{"formula": "Sn8Cd3Be4CuP16", "sg": "I-4, #82", "xc": "r²SCAN", "V/N [Å³ per atom]": 22.0}
{"formula": "ZnBa2As2", "sg": "Ibam, #72", "observed": "volume = 30.14 Å³/atom (200 K, diffraction)", "xc": "r²SCAN", "V/N [Å³ per atom]": 30.8}